## tetragonal Co₂Fe₄GeSi (space group #115)
r2SCAN results
mean atomic volume: 11 A^3/atom

## tetragonal BiFe₂O (space group #141)
SOGGA11 results
N(E) within ~0.2 eV of EF: 1.137 states/eV per atom
maximum local spin moment: 2.246 Bohr magnetons

## monoclinic PdSi₂Zr₂ (space group #12)
SevenNet-0 (machine-learned potential) results
polycrystalline shear modulus in the Voigt-Reuss-Hill approximation: 42.62 GPa
isotropic Young's modulus in the Voigt–Reuss–Hill (VRH) scheme: 116.5 GPa
Poisson's ratio (Voigt–Reuss–Hill average): 0.367
speed of sound (longitudinal, polycrystalline): 5.555 km/s
polycrystalline transverse sound velocity: 2.543 km/s
Debye temperature from elastic constants: 329.4 K

## Li4NpO5 (space group I4/m)
BEEF-vdW results
net spin moment: 0.1 μ_B/atom

## monoclinic BaBi₄Ga₂MgSr (space group #8)
r2SCAN results
formation energy per atom: -0.6 eV/atom

## monoclinic hafnium trisulfide (HfS₃) (space group #11), +0.5% uniaxial deformation along [010]
rev-vdW-DF2 results
theoretical E_gap: 1.1 eV
measured: unstrained HfS3 (P21/m): band gap = 1.95 eV

## tetragonal AlKTe₂ (space group #84), +3% biaxial (001) strain at constant perpendicular cell length
PBEsol results
electron band mass: 0.75 m_0

## trigonal Pb₁₃SiSn₂ (space group #156)
r2SCAN results
mean atomic volume: 40 A^3/atom

## trigonal SSe₇Sn₃Ti (space group #156), under biaxial strain of +0.75% in the (0001) plane
PET-MAD-S 1.6+D3(BJ) (machine-learned potential) results
mean atomic volume: 25 A^3/atom

## rhombohedral cadmium hafnate (CdHfO₃) (space group #155), R3 chemical order, 12% hetero-pairs
HSE06 results
theoretical E_gap: 2.3 eV

## trigonal CoNi₉Pt₂ (space group #164), under biaxial strain of -1% in the (0001) plane
PET-OMat-S (machine-learned potential) results
strain energy: 3.130 meV atom⁻¹
average of the two in-plane principal stresses (tension taken as positive): -4.363 GPa

## tetragonal PdTi (space group #123)
HSE06 results
N(E) within ~0.2 eV of EF: 0.727 states/eV per atom
mean carrier speed at the Fermi energy: 5.977 10⁵ m/s